Calculated properties

DFT (PBE) gives GeSc2SeTe3 (No. 44) (+1.5% (100) biaxial strain) a lattice constant a of 5.791 Å, a b lattice parameter of 5.976 Å, a lattice parameter c of 11.67 Å, a D_calc of 5.132 g/cm³, a mean nearest-neighbour (NN) spacing of 2.784 Å and a shortest Se–neighbor distance in the first coordination shell of 2.567 Å. PET-OMat-S (machine-learned potential) gives orthorhombic ZnGeN2 (Pna21) a volume per atom of 11.7 A^3/atom. In experiments on it, the volume is 11.40 Å³/atom (diffraction).